Within SCAN, α-MnTe (space group P63/mmc) is found to have a largest spin moment on one atom of 4.155 μB. As measured, it has an ordered moment of 5 μB (NiAs type, for Mn).
Ag₃AsSe₃ (space group R3c) (+1.5% biaxial strain in the (0001) plane) was studied in PBE+D3(BJ) (remark: doubtful: the k-points may have missed a band edge, or a crossing of bands), where its theoretical band gap equals 0.60 eV.
WLa₂S₆ (space group R-3) was studied in optB88-vdW, where its theoretical band gap equals 0.00 eV.
NbHf₂TiO₈ (space group Cmm2) was studied in r2SCAN meta-GGA, where its net moment equals 0.08 μB/atom.
chalcopyrite ZnSnP2 (space group I-42d) (+2.4% biaxial strain in the (100) plane, other dimensions held) was studied in DFT (PBEsol), where its mean electron mass equals 0.05 m_e.
Within DFT (PBEsol), NdMn2Si2 (space group I4/mmm) (+1% uniaxial strain along [001]) is found to have a volume of 15.7 Å³/atom. Experimentally, unstrained NdMn2Si2 (I4/mmm) has a volume of 16.99 Å³/atom (diffraction).
Within rev-vdW-DF2, Mo₃TiTe₈ (space group Imm2) is found to have a volume of 25.5 Å³/atom.
TaLiO₃ (space group P4/mbm) was studied in HSEsol, where its theoretical band gap equals 3.71 eV. In experiments on TaLiO3 (R3c), the band gap is 4.7 eV.